DFT (r2SCAN) predicts that scotlandite (lead sulfite) has a lattice constant a of 4.506 Å, a unit cell dimension b of 5.341 Å, a unit cell dimension c of 6.352 Å, a density of 6.490 g/cc, a nearest-neighbor distance averaged over all atoms of 1.742 Å and a conventional unit-cell parameter β of 105.9 degrees. Experimentally, it has a = 4.505, b = 5.333, c = 6.405 Å (X-ray diffraction, on the paper's own axes) and a density of 6.44 g/cm³ (scotlandite, monoclinic, calculated from X-ray cell).
DFT (r2SCAN) gives a substitutional Ag impurity at the Cu site (AgCu) in Al7 Cu1 La2 (space group P4mm) (1 of 4 replaced) a lattice constant a of 4.327 Å, a unit cell dimension c of 10.97 Å, an average bond length at the dopant site (5 nearest neighbors) of 2.593 Å and a volume change per atom of 0.994 %.